Calculated properties

compound & space group & system & functional & remark & result & observed \\
\hline
CdHgCl$_{4}$ & P$\bar{4}$m2, #115 & - & PBE+D3(BJ) & - & volume 26.3 Å³/atom & - \\
Ti$_{2}$RuAl & P4/mmm, #123 & - & PET-OMat-S (machine-learned potential) & - & lowest optical phonon at the zone centre (negative if imaginary) 175.6 cm⁻¹ & - \\
In$_{8}$WSSe$_{6}$ & P3m1, #156 & at p = 1.5 GPa & r2SCAN+rVV10 & - & density of states within about 0.4 eV of the Fermi level 0.235 states/eV per atom & - \\
MgSnS$_{3}$ & R3m, #160 & - & rev-vdW-DF2 & - & volume 21.4 Å³/atom & - \\
MgCd$_{2}$Zn$_{3}$O$_{6}$ & P3m1, #156 & - & MACE-MPA-0 (machine-learned potential) & - & shear modulus (Hill average) 29.89 GPa; Young's modulus (Hill average) 82.07 GPa; elastic constant C11 146.0 GPa; elastic constant C12 83.03 GPa; elastic constant C13 83.62 GPa; elastic constant C33 181.5 GPa & - \\
MgLi & R-3m & - & GGA-PBEsol & - & calculated band gap 0.00 eV & - \\
Li$_{2}$LaIn & Fm$\bar{3}$m, #225 & - & GGA-PBE & - & energy of formation -0.33 eV/atom & - \\
ZrTi$_{5}$N$_{6}$ & C2/m, #12 & - & GGA-PBEsol & - & volume 9.8 Å³/atom & - \\
In$_{4}$As$_{3}$Sb & Pc, #7 & - & r²SCAN & doubtful: it includes the strain energy of another functional's geometry & energy relative to the I-42m order 1.230 meV/atom & - \\
h-BN & P63/mmc & +3.6% shear strain between [1-100] and [11-20] & rev-vdW-DF2 & - & mean distance to the nearest neighbour 1.437 Å; shortest distance from B to its first shell of neighbours 1.437 Å; longest distance from B to its first shell of neighbours 1.464 Å & - \\
MoCoSi$_{4}$ & P4/mmm, #123 & - & GGA-PBE & - & density 5.193 g/cm³; mean distance to the nearest neighbour 2.362 Å; lattice constant a 3.546 Å; lattice constant c 6.795 Å; mean distance from the Mo site to its 8 nearest neighbours 2.607 Å & - \\
BaCa$_{2}$As$_{2}$ & P$\bar{3}$m1, #164 & - & GGA-PBEsol & - & energy of formation -1.16 eV/atom & - \\
CoBN$_{2}$ & P$\bar{6}$m2, #187 & - & GGA-PBE & doubtful: it includes the strain energy of another functional's geometry & energy of formation 0.27 eV/atom & - \\
BiSb$_{3}$S$_{6}$ & - & ultrathin sheet, biaxially strained in plane by +0.8% & HSE & - & electron affinity 4.96 eV & - \\
TiCrN$_{2}$ & P4/mmm, #123 & +2.4% biaxial strain in (110), no Poisson relaxation & GGA-PBEsol & - & density of states within about 0.2 eV of the Fermi level 0.391 states/eV per atom; mean Fermi velocity 5.067 10⁵ m/s; spin polarisation near the Fermi level 0.19 %; largest spin moment on one atom 2.147 μB; mean in-plane stress, positive in tension 14.90 GPa & - \\
TiSiC$_{2}$ & P3m1, #156 & ε$_{biax}$ = -1% in the (0001) plane & GGA-PBEsol & - & mean electron mass 0.90 m_e & - \\
Cu$_{2}$GaAlTe$_{4}$ & I$\bar{4}$, #82 & uniaxial [100] strain of +1.2% & GGA-PBE & - & volume 28.3 Å³/atom & - \\
HfZrO4 & I41/a & - & SevenNet-l3i5+D3(BJ) (machine-learned potential) & - & bulk modulus 178 GPa & - \\
rock-salt lead sulfide & - & uniaxial [001] strain of +1.5% & PET-OMat-S (machine-learned potential) & without LO-TO splitting & top optical phonon 43 cm-1 & unstrained PbS (Fm-3m): highest zone-centre phonon 65.04 cm⁻¹ (300 K, zone-centre TO phonon) \\
GaNO4 & I-4 & - & GW (G0W0 from PBE) & - & calculated band gap 6.90 eV & - \\
Ca$_{3}$Fe$_{2}$O$_{6}$ & I4/mmm, #139 & - & PBE+U & - & lattice constant a 3.856 Å; lattice constant c 18.98 Å & - \\
Al$_{2}$CoNi & P4/mmm, #123 & - & rSCAN & - & energy of formation -0.63 eV/atom & - \\
IrCo$_{7}$ & P$\bar{6}$m2, #187 & - & PET-OMat-S (machine-learned potential) & without LO-TO splitting & top optical phonon 274 cm-1 & - \\
InGa$_{2}$AlP$_{4}$ & Pm, #6 & - & DFT-LDA & doubtful & mean electron mass 0.28 m_e & - \\
NiSi (nickel monosilicide) & Pmmn, #59 & under uniaxial strain of +2.4% in the [010] direction, other dimensions fixed & MACE-MPA-0 (machine-learned potential) & doubtful: it relaxed to a cell whose proportions differ from the given one's by over 8%; without LO-TO splitting & top optical phonon 341 cm-1 & NiSi (Pnma): highest zone-centre phonon 398 cm⁻¹ (film, Raman scattering at room temperature) \\
Tl$_{3}$SbTe$_{3}$ & R3m, #160 & - & MACE-MPA-0 (machine-learned potential) & doubtful: it relaxed to a cell whose proportions differ from the given one's by over 8% & energy of formation -0.25 eV/atom & - \\
RbNaBi$_{2}$O$_{4}$ & C2, #5 & - & GGA-PBE & - & hole mass (harmonic mean over directions) 1.993 m_e & - \\
Hg$_{3}$Zn$_{3}$S$_{5}$Se & P3m1, #156 & ε$_{biax}$ = +1% in the (0001) plane & GGA-PBEsol & - & volume 23.0 Å³/atom & - \\
Ba$_{2}$ZrTiO$_{6}$ & Fm$\bar{3}$m, #225 & - & rSCAN & doubtful: it includes the strain energy of another functional's geometry & energy of formation -3.55 eV/atom & - \\
SnSi$_{7}$ & P$\bar{4}$3m, #215 & - & r²SCAN & - & Poisson's ratio (Hill average) 0.219; Vickers hardness (empirical estimate) 9.087 GPa; longitudinal speed of sound in a polycrystal 7.448 km/s; transverse speed of sound in a polycrystal 4.466 km/s; elastic Debye temperature 527.5 K & - \\
Rb$_{2}$Li$_{3}$FeO$_{4}$ & Ibam, #72 & - & PBE+U & - & largest spin moment on one atom 4.120 μB & - \\
Pb3HfZr2O9 & P4/mmm & - & GGA-PBE & - & calculated smallest direct gap 2.448 eV & - \\